First-principles data

We ran N12-SX on ordered Sn0.5Ge0.5Se2 [C2/m, no. 12] ((100) plane strained biaxially by +0.75%) and found that its calculated smallest direct gap is 1.079 eV.
We ran r2SCAN meta-GGA on chalcopyrite CuGaTe2 [I-42d] (-3% uniaxial strain along [110]) and found that its calculated smallest direct gap is 0.659 eV. Experimentally, unstrained CuGaTe2 (chalcopyrite, I-42d) has a band gap of 1.18 eV.
We ran vdW-DF2 on BaRaCaSO6 [F-43m] and found that its calculated smallest direct gap is 2.014 eV.
We ran WC on Cl3K2Na [I4/mmm, no. 139] and found that its calculated smallest direct gap is 4.898 eV.
We ran HSE06 hybrid DFT on Cl4In2RbTl [P2/m, no. 10] ((010) plane strained biaxially by +1.2%) and found that its calculated smallest direct gap is 2.916 eV.
We ran rVV10 on Cl (chlorine) [P21/c, no. 14] (under 4.5 GPa) and found that its calculated smallest direct gap is 1.756 eV.
We ran HSE06 hybrid DFT on Bi2S3 [R-3c] and found that its calculated smallest direct gap is 1.866 eV. Experiment gives Bi2S3 (Pnma) a smallest direct gap of 1.7 eV (electrodeposited film).
When Li2Te (lithium telluride) [P4/nmm, no. 129] is calculated with DFT (PBEsol), the calculated smallest direct gap is 2.349 eV.
We ran DFT-LDA on Cd4ZnSeTe4 [I-4m2] (-2.25% biaxial strain in the (001) plane, other dimensions held) and found that its calculated smallest direct gap is 0.785 eV.
We ran CAM-B3LYP on SrNbOsGa [F-43m] and found that its calculated smallest direct gap is 3.388 eV.
We ran evGW0@r2SCAN on CdZn4O5 [I-4m2] and found that its calculated smallest direct gap is 1.893 eV.
We ran TASK on AgBaIrH6 [F-43m] (on the lattice of NaBaIrH6) and found that its calculated smallest direct gap is 4.460 eV.
We ran DD-r2SCANH on BiSBr (bismuth sulfide bromide) [P21/m, no. 11] (+1.6% (100) biaxial strain, out-of-plane dimension fixed) and found that its calculated smallest direct gap is 3.016 eV. Measurements on BiSBr (Pnma) find a smallest direct gap of 1.97 eV (nanostructure, diffuse reflectance).
When Mg2SSeTe2Zn2 [Pm, no. 6] (using the Cd2Zn2STe2Se cell parameters) is calculated with TPSSh, the calculated smallest direct gap is 1.673 eV.
We ran DD-RSH-CAM on HfPtS6Zr [Cm, no. 8] and found that its calculated smallest direct gap is 2.001 eV.
When Ag2InGaSe2Te2 [C2] (+3% biaxial strain in the (001) plane) is calculated with HSE06 hybrid DFT, the calculated smallest direct gap is 0.948 eV, the energy relative to the unstrained cell is 12.05 meV/atom and the mean in-plane stress, positive in tension is 2.131 GPa.
When Mg2S3TeZn2 [P3m1, no. 156] (under 2 GPa) is calculated with HSE06 hybrid DFT, the calculated smallest direct gap is 1.145 eV.
We ran EV93 on In2S3 (indium(III) sulfide) [C2/m, no. 12] (using the Sc2S3 cell parameters) and found that its calculated smallest direct gap is 1.360 eV. In the lab, unstrained In2S3 (β, I41/amd) shows a smallest direct gap of 2.03 eV (300 K, optical).
When AsI6Li2Tl [R-3, no. 148] (+2% [0001] uniaxial strain) is calculated with optB88-vdW, the calculated smallest direct gap is 1.978 eV.
We ran DD-RSH-CAM on ScGaAl2N4 [Cm] (-2% uniaxial strain along [001]) and found that its calculated smallest direct gap is 5.130 eV.
When CN4Ti2 [P-3m1, no. 164] (using the Hf2CN4 cell parameters) is calculated with GW (G₀W₀@r2SCAN), the calculated smallest direct gap is 2.362 eV.
When Bi2BrISe2 [Pm, no. 6] (+2.4% [001] uniaxial strain) is calculated with DD-r2SCANH, the calculated smallest direct gap is 2.498 eV.
When LiTaPtZn [F-43m] is calculated with revM11, the calculated smallest direct gap is 6.126 eV.
We ran DD-PBE0 on As2KNaZn2 [P-3m1, no. 164] and found that its calculated smallest direct gap is 0.800 eV.
We ran M08-SO on AuKTe2 [P4/mbm, no. 127] and found that its calculated smallest direct gap is 3.398 eV.
We ran HSE06 hybrid DFT on AlF6LiRb2 [P-3m1, no. 164] ((11-20) plane strained biaxially by -2%) and found that its calculated smallest direct gap is 9.319 eV, its energy relative to the unstrained cell is 2.623 meV/atom and its mean in-plane stress, positive in tension is -1.442 GPa.
We ran HSE06 hybrid DFT on CdCu2Se3SnTe [Cm, no. 8] and found that its calculated smallest direct gap is 0.677 eV and its hole mass (harmonic mean over directions) is 0.228 m_e.
We ran r2SCAN0 on Ta2O5 (tantala) [Pbam, no. 55] and found that its calculated smallest direct gap is 5.555 eV. In the lab, Ta2O5 (Amm2) shows a band gap of 4.0 eV (powder, diffuse reflectance).
We ran HSE06 hybrid DFT on 2H-MoTe2 [P63/mmc] (at 3 GPa) and found that its calculated smallest direct gap is 1.490 eV. When MoTe2 (P63/mmc) at ambient pressure is measured, the smallest direct gap is 1.06 eV (spectroscopic ellipsometry).
When As2HfRh2Zr [R3m, no. 160] is calculated with HSEsol, the calculated smallest direct gap is 1.454 eV.
We ran HISS on ordered Ga0.4Al0.6Bi [I-4m2, no. 119] (using the Ga2Al3Sb5 cell parameters) and found that its calculated smallest direct gap is 0.660 eV.
When baddeleyite-type TiO2 [P21/c] is calculated with GW (G₀W₀@PBE), the calculated smallest direct gap is 3.711 eV. In experiments on TiO2 (anatase, I41/amd), the smallest direct gap is 3.5 eV.